First-principles data

1. IrO2 (iridium oxide) in Pa-3, -1.5% biaxial strain parallel to (001): r²SCAN mean atomic volume 9.7 Å3/atom; vs experiment: unstrained IrO2 (P42/mnm): volume 10.68 Å³/atom (diffraction)
2. LaScPtPdZn4 in Amm2: r²SCAN mean atomic volume 18.3 Å3/atom